Calculated properties

With r2SCAN with independent particles and HSE06's gap, where absorption reaches 1 per μm, we obtain for Na₂Si₂S₅ (space group Cmcm) (gap: HSE06, wavelength: 589, thickness: 500) (remark: by direct transitions alone, 0.20 eV above the indirect gap) an optical absorption edge taken at α = 1 μm⁻¹ of 4.77 eV. With r2SCAN+rVV10, we obtain for Mn₃K₂S₄ (space group P2/c) a highest magnetic moment on any atom of 4.05 μB, a net magnetization of 0.00 T and a ferromagnetic stabilization energy relative to the lowest competing magnetic order of -334 meV per magnetic atom. Calculations on Cr₂Si₂O₇ (space group C2/m) with r2SCAN+U yield an atomic volume of 10 Å³ per atom. Calculations on FePSe (space group P2₁/c) with r2SCAN+rVV10 yield a ΔHf of -0.4 eV atom⁻¹. With r²SCAN, we obtain for HgPd (space group I4₁/amd) an atomic volume of 18 Å³ per atom. Measurements on HgPd (P4/mmm) find a volume of 16.91 Å³/atom (diffraction). Calculations on CoCrI4 (space group Pc) with r2SCAN+U+rVV10 yield a current spin polarization along the optimal direction of 0.0 %, a maximum altermagnetic spin splitting of 0.00 eV, an average altermagnetic spin splitting of 0.000 eV and an energy gain of the most stable altermagnetic configuration over the lowest non-altermagnetic one of -0.3 meV per magnetic atom. With r²SCAN, we obtain for Pt₃Pd₃Fe₂ (space group Pmmm) a crystal density of 14.51 g/cm3, a formation energy with respect to competing phases of 5 meV atom⁻¹, a cohesive energy (E_coh) of 5.07 eV atom⁻¹ and a D(EF) of 0.63 per eV per atom. With r2SCAN+rVV10, we obtain for Fe₂TiZrSb₂ (space group P-4m2) (remark: the magnetic order is undecided) a highest magnetic moment on any atom of 1.90 μB, a net magnetization of 0.00 T and an absolute value of the spin polarization at EF of 0.0 %. Calculations on MnReY (space group Imma) with r²SCAN yield a net magnetic moment μ of 0.0 μ_B/atom. With r²SCAN, we obtain for WBaO₄ (space group Cmcm) a modulus of rigidity of 14 GPa and a modulus of elasticity in tension of 37 GPa. Calculations on NaTl2InSe4 (space group I422) with r²SCAN yield a calculated direct band gap of 0.72 eV. Calculations on In₅Rh₂Ni₇Ti₅ (space group C2) (NSP calculation) with r²SCAN yield a crystal density of 8.39 g/cm3, a cohesive energy (E_coh) of 4.58 eV atom⁻¹ and a D(EF) of 0.74 per eV per atom.